Calculated properties

| Crystal | Symmetry | System | Functional | Remark | Result | expt. |
|---|---|---|---|---|---|---|
| trigonal intermetallic MgYAu2Cd2 | P-3m1 | +1.5% (0001) biaxial strain | LDA | - | calculated VBM–CBM gap 0.0 eV | - |
| monoclinic intermetallic CoPtCu10 | C2/m | - | TM | - | magnetization M 0.1 μB per atom | - |
| CaWO4 | I41/a | +3% uniaxial strain along [001] | OFR2 | - | energy difference ΔE with respect to the unstrained lattice 3.377 meV/atom; stress along the uniaxial loading direction (positive for tension) 3.042 GPa | - |
| cubic intermetallic IrNi | Pm-3m | fixed IrAl cell | HSE06 | - | magnetization M 1.1 μB per atom | - |
| FrTl2NbSe2S2 | Fmm2 | - | PBEsol | - | B0 21 GPa | - |
| Nb3CuAu2Zn6 | Cmmm | -3.6% uniaxial strain along [010], other dimensions held | HISS+SOC | - | calculated VBM–CBM gap 0.0 eV | - |
| rhombohedral BaIrAs2 (barium iridium arsenide) | R-3m | - | HSE06 | - | ΔEf -0.8 eV/atom | - |
| MgPb2SnS4 | P2/m | - | PBEsol | - | calculated VBM–CBM gap 0.0 eV | - |
| tetragonal SrPtGa2Si (strontium platinum gallium silicide) | I4mm | fixed SrPtAl2Si cell | r2SCAN | - | calculated VBM–CBM gap 0.0 eV | - |
| V4MgC2Sb | P-6m2 | - | SevenNet-0 (machine-learned potential) | - | frequency of the lowest Γ-point optical mode (negative values denote imaginary frequencies) 54.73 cm^-1 | - |
| YTiP2 | R-3m | - | r2SCAN | - | product of resistivity and electron mean free path in the ab plane 14.56 10⁻¹⁶ Ω m²; ρ0 × λ (∥ c) 12.71 10⁻¹⁶ Ω m² | - |
| orthorhombic SO2 | P2_12_12_1 | - | HSE06+D3(BJ) | - | average volume per atom 18 Å³/atom | SO2 (Aea2): volume = 18.45 Å³/atom (143 K, diffraction) |
| rhombohedral Sb2Se2Te | R-3m | -3% axial strain in the [0001] direction | PET-OMat-S+D3(BJ) (machine-learned potential) | - | average volume per atom 28 Å³/atom | unstrained Sb2Se2Te (R3m): volume = 28.79 Å³/atom (diffraction) |
| NbVRh2Pt2Zn2 | C222 | - | PBEsol | doubtful: it relaxed to a cell whose proportions differ from the given one's by over 8% | ΔEf -0.5 eV/atom | - |
| HfRh2Ga | I4/mmm | - | OFR2 | - | density of states N(E) averaged over approximately EF ± 0.4 eV 0.567 states/eV per atom | - |
| orthorhombic AlB2N3 | Cmc2_1 | under 4 GPa pressure | LDA | - | calculated VBM–CBM gap 4.3 eV | - |
| WReTeSe3 | Pmn21 | - | SCAN | doubtful: it includes the strain energy of another functional's geometry | ΔEf -0.2 eV/atom | - |
| orthorhombic Na2H2I3Br | Fmm2 | - | PBEsol | without LO-TO splitting | highest Γ-point phonon frequency 1059 cm^-1 | - |
| orthorhombic SiS2 | C222_1 | - | HSE06 | - | calculated direct gap Eg,dir 3.826 eV | - |
| monoclinic Bi2Ge2O7 | C2/m | - | r2SCAN+D3(BJ)-ATM | - | ΔEf -1.6 eV/atom | - |
| orthorhombic Sc6GaN7 (scandium gallium nitride) | Immm | - | PBEsol | - | G_Hill 149.7 GPa; E_Hill 363.8 GPa; νH 0.215; polycrystalline longitudinal sound velocity 9.319 km/s; polycrystalline shear wave velocity 5.614 km/s | - |
| Hf4Nb4ZnIn | Cmmm | - | BEEF-vdW | - | density of states N(E) averaged over approximately EF ± 0.4 eV 0.949 states/eV per atom; energy of mixing ΔE_mix (reference states: Hf2Nb2In and Hf2Nb2Zn, both in space group I4/mmm) 8.637 meV/atom | - |
| orthorhombic Al6As5Sb | C222 | - | r2SCAN | - | hole conductivity effective mass (directional harmonic mean) 0.253 m_0 | - |
| cubic CaPb3F8 (calcium lead fluoride) | Pm-3m | - | rMS-RPBEl | - | average volume per atom 17 Å³/atom | - |
| MoSnO4 | P213 | +3% biaxial strain in the (001) plane, other dimensions held | PBEsol | - | calculated VBM–CBM gap 3.0 eV | - |
| tetragonal intermetallic HfCr5Ga2 | P-4m2 | - | MACE-MPA-0 (machine-learned potential) | - | B0 159 GPa | - |
| rhombohedral ordered Sc0.25In0.5Al0.25N | R-3m | under 4 GPa pressure | r2SCAN | - | ΔV/V0 -1.812 % | - |
| hexagonal intermetallic DyAu3Ga2 | P6/mmm | - | PBEsol+SOC | - | magnetization M 0.8 μB per atom | - |
| orthorhombic Ta2O5 (tantalum oxide) | Cmmm | +1.6% (010) biaxial strain | HSE06 | - | calculated VBM–CBM gap 3.5 eV | unstrained Ta2O5 (phase not stated): band gap = 4.0 eV |
| tetragonal intermetallic AuSn | I4/mmm | - | r2SCAN | - | average volume per atom 23 Å³/atom | AuSn (P63/mmc): volume = 22.35 Å³/atom (diffraction) |
| triclinic ordered AlTe0.25Se0.75At | P1 | - | r2SCAN+D4 | doubtful: it includes the strain energy of another functional's geometry | ΔEf -0.8 eV/atom | - |
| rhombohedral intermetallic V4Mo | R-3m | under 8 GPa pressure | r2SCAN+SOC | - | average volume per atom 13 Å³/atom | - |